formula; space group; system; method; remark; result; expt.
Ni4Hf4SiGe3; P-43m, No. 215; -; PBE; -; cell volume per atom 16.6 Å³ per atom; -
Y2Al3InN6; C2/m; -; r2SCAN+rVV10; doubtful: it includes the strain energy of another functional's geometry; formation energy -1.28 eV/atom; -
TiLuO3Cl; C2/m, No. 12; -; PBE; -; "lattice constant a 9.927 Å; unit-cell parameter b 3.839 Å; c 9.620 Å; crystallographic density Dx 5.770 g/cm3; mean NN distance 2.076 Å; ∠(a, c) of the conventional cell 105.9 deg"; -
AlB3N2P2; Cm; (010) surface, 4.6 Å film; HSE06@PBE; -; theoretical Eg (direct) 1.407 eV; -
MgCr2Se4; Fd-3m; -; PBEsol; -; B0 73 GPa; -
MnLiAs; P4/nmm, No. 129; (100) face, 3.8 Å film; r²SCAN; "not the ground state; doubtful: it includes the strain energy of another functional's geometry"; surface energy γ 0.51 J/m2; -
Al2AgCo; P4/mmm, No. 123; -; PBE; -; "density of electronic states g(E) within roughly 0.2 eV on either side of the Fermi level 0.310 states/eV per atom; electron spin polarization in an energy window around EF 11.99 %; maximum local spin moment 0.570 Bohr magnetons"; -
rorisite (CaFCl); -; -; r²SCAN; -; "lattice constant a 3.878 Å; c 6.845 Å"; a = 3.9 Å (PbFCl type)
As2Te3; C2/m; sheet, 3 layers; HSE06; doubtful: the step to a band edge, which was taken from another method's bands, may not hold here; ionization potential (IP) 5.05 eV; -
ScAlO3; C2/m; -; TPSS; -; theoretical band-gap energy 4.16 eV; -
Nb2AsP; Imm2; -; PBE+rVV10L; doubtful; density of electronic states g(E) within roughly 0.2 eV on either side of the Fermi level 0.183 states/eV per atom; -
InGaS2; P-3m1; sheet, 4 layers; PBE+D3(BJ); -; "mean NN distance 2.446 Å; thickness between the outermost atoms 28.69 Å; average layer-to-layer distance 7.953 Å"; -
LiMg6MnO8; P4/mmm; Cl substituting for O (next to 6 Mg), 1 in 16; HSE06; -; "cell spin magnetic moment 9 Bohr magnetons; maximum local spin moment 3.824 Bohr magnetons"; -
SnS2; Fd-3m, No. 227; (001) face, 7.9 Å film; PBE; -; ionization potential (IP) 6.01 eV; SnS2 (2H polytype, hexagonal layered, P-3m1): ionisation energy 6.44 eV (single crystal, (001) face, 300 K, XPS valence band and secondary electron cut-off)
δ-WN; P-6m2, No. 187; (11-20) face, 5.7 Å film; rev-vdW-DF2; doubtful: it includes the strain energy of another functional's geometry; surface energy γ 2.08 J/m2; -
Ga5P2As2Sb; R3m; (11-20) surface, 4.1 Å film; PBE; -; CBM depth below vacuum 3.74 eV; -